Formula & Symmetry & Case & observed & Theory & Average volume per atom [Å³/atom] \\
\hline
SrIrNi intermetallic & Imma, #74 & - & - & GGA-PBEsol & 17.4 \\
VFeCoGa & F-43m & +1.6% uniaxial strain along [001] & - & SevenNet-l3i5 (machine-learned potential) & 11.9 \\
TaW$_{5}$Mo$_{4}$ intermetallic & P4/mmm, #123 & under biaxial strain of -1.5% in the (001) plane & - & r²SCAN & 15.8 \\
Co$_{2}$Pt$_{3}$Ni$_{2}$ intermetallic & R3m, #160 & - & - & EAM (force field) & 12.8 \\
C$_{18}$H$_{12}$ClN$_{3}$O$_{3}$ & P$\bar{1}$, #2 & - & volume 10.51 Å³/atom (293 K, diffraction) & vdW-DF2 & 10.4 \\
barium magnesium sulfide Ba$_{2}$MgS$_{3}$ & P$\bar{3}$m1, #164 & - & - & HSE & 27.1 \\
vacancy-ordered double perovskite rubidium hexachlorostannate(IV) & Fm$\bar{3}$m, #225 & - & volume 28.94 Å³/atom (diffraction) & BLYP & 33.6 \\
Au$_{2}$Sn$_{3}$Pb intermetallic & Pn$\bar{3}$m, #224 & - & - & r²SCAN & 26.0 \\
ZrTeF$_{2}$ & Pmmn, #59 & - & - & GGA-PBEsol & 15.3 \\
LiAgAlInS$_{4}$ & I$\bar{4}$, #82 & - & - & PET-OMat-S (machine-learned potential) & 22.4 \\
La$_{2}$Pt$_{3}$Ag$_{3}$ intermetallic & Amm2, #38 & under biaxial strain of +1.2% in the (001) plane & - & GGA-PBEsol & 20.6 \\
RhPtAgAl intermetallic & F$\bar{4}$3m, #216 & - & - & GGA-PBEsol & 14.9 \\
Ti$_{4}$NbW$_{3}$Cu$_{4}$ intermetallic & P$\bar{1}$, #2 & - & - & HSE12s & 14.9 \\
francium rubidium niobium telluride FrRb$_{2}$NbTe$_{4}$ & I$\bar{4}$2m, #121 & - & - & PET-MAD-S 1.6 (machine-learned potential) & 45.9 \\
Sr$_{2}$PtIn$_{3}$Ga$_{4}$ intermetallic & P$\bar{4}$m2, #115 & - & - & r²SCAN & 23.4 \\
LuYTl$_{6}$ intermetallic & P4/mmm, #123 & - & - & MACE-MPA-0 (machine-learned potential) & 26.9 \\
YHf4Co5 & P4/mmm & - & - & GGA-PBEsol & 15.5 \\
potassium yttrium zinc chloride KYZnCl$_{6}$ & P312, #149 & - & - & PET-OMat-S (machine-learned potential) & 30.3 \\
Bi2AlS4I & C2/m & +1% biaxial strain in the (001) plane & - & PET-MAD-S 1.6 (machine-learned potential) & 26.4 \\
MgSn$_{3}$ intermetallic & Pm$\bar{3}$m, #221 & - & - & LDA & 24.3 \\
magnesium tantalum sulfide MgTa$_{2}$S$_{4}$ & Imm2, #44 & under 16 GPa & - & GGA-PBEsol & 15.9 \\
Si3Sn & Fm-3m & - & - & LAK & 17.6 \\
Be$_{2}$ZnS$_{2}$Se & Cmc2$_{1}$, #36 & - & - & GGA-PBEsol & 16.6 \\
C$_{4}$H$_{8}$N$_{2}$S$_{2}$ & C2/c, #15 & under 2 GPa & C4H8N2S2 (C2/c) at ambient pressure: volume 9.57 Å³/atom (273 K, diffraction) & r2SCAN+rVV10 & 8.4 \\